Simulation summary

## fluorite-type CoSi2
GFN1-xTB (tight binding) results
aggregate compressional wave velocity VP: 7.028 km/s
polycrystalline shear wave velocity: 3.013 km/s
Debye characteristic temperature from elastic data: 423.9 K
observed: Debye temperature = 520 K (calorimetric, low-temperature specific heat)

## Zr2Mo3N5 [R-3m, rhombohedral]
MACE-MPA-0 (machine-learned potential) results
lowest zone-centre optic mode frequency (negative when imaginary): 55.92 cm-1

## TiHfPb2O6 [R3m, rhombohedral]
rSCAN results
remark: doubtful: it includes the strain energy of another functional's geometry
relative energy E_rel (reference: Amm2 structure): -1.67 meV per atom

## LaCdGe [P-6m2]
PBEsol results
electronic DOS in a window of about ±0.2 eV centered on the Fermi energy: 0.612 states/eV per atom
⟨vF⟩: 4.205 10⁵ m/s

## Sc2GeSiO7 [Cm]
r2SCAN results
remark: doubtful
hole effective mass (harmonic mean over directions): 3.000 m₀

## 4H-SiC [P6_3mc, hexagonal]
r2SCAN+D4 results
cell volume per atom: 10.2 A^3/atom
observed: SiC (R3m): volume = 10.33 Å³/atom (diffraction)

## TaLaBa2O6 [R-3, rhombohedral]
PBE results
cell volume per atom: 16.5 A^3/atom

## zincblende BP [F-43m, cubic]
PBEsol results
formation energy: -0.44 eV/atom
observed: formation enthalpy = -27.6 kcal/mol, or -0.598 eV/atom (cubic, 298 K)

## TiBa3O5 [I4/mcm, tetragonal]
vdW-DF-cx results
theoretical minimum direct energy gap: 2.652 eV

## anti-Ruddlesden-Popper Sr4Sb2O
PBEsol results
remark: without LO-TO splitting
maximum zone-center phonon frequency (no LO-TO splitting): 301 cm-1

## CaF2 [Fm-3m], +2.4% biaxial strain in the (001) plane
PBEsol results
lowest zone-centre optic mode frequency (negative when imaginary): 225.4 cm-1
direction-averaged optical dielectric constant: 2.294
observed: unstrained CaF2 (Fm-3m): electronic permittivity = 2.056 (at visible frequencies)

## Zn2SSe [P3m1, trigonal], +1% biaxial strain parallel to (0001)
PBE results
hole effective mass (harmonic mean over directions): 0.318 m₀
strain energy: 1.725 meV per atom
half-trace of the in-plane stress tensor (compression negative): 1.250 GPa

## cubic Laves phase W2Hf
PBE results
theoretical E_gap: 0.00 eV

## Ti3WSi4 [Pmm2, orthorhombic], +0.5% biaxial strain parallel to (001)
PET-MAD-S 1.6 (machine-learned potential) results
cell volume per atom: 14.7 A^3/atom

## CrZnCsF6 [Imma, orthorhombic]
r2SCAN results
total magnetic moment per atom: 0.33 μB/atom

## Pb2SnHgTe4 [P4/mmm]
PBEsol results
lowest zone-centre optic mode frequency (negative when imaginary): 10.80 cm-1